| formula | symmetry | system | functional | average volume per atom [Å^3/atom] | experiment |
|---|---|---|---|---|---|
| hexagonal Na3Sb | P63/mmc | at 6 GPa | PET-OMAD-S (machine-learned potential) | 23.6 | Na3Sb (P63/mmc) at ambient pressure: volume 29.48 Å³/atom (diffraction) |
| Sr3ZrSn2O9 | Cmmm, No. 65 | - | rigid-ion Morse (force field) | 13.8 | - |